DFT results

Compound  Symmetry  System  Theory  Result  experimental value
Co7Mo6  R-3m  -0.8% biaxial strain parallel to (0001)  EAM (force field)  average volume per atom 13.5 Å^3/atom  unstrained Co7Mo6 (R-3m): volume 12.90 Å³/atom (diffraction)
SnTi2Ba3O9  Cmmm  -  PBEsol  formation energy from the elements -2.89 eV atom⁻¹  -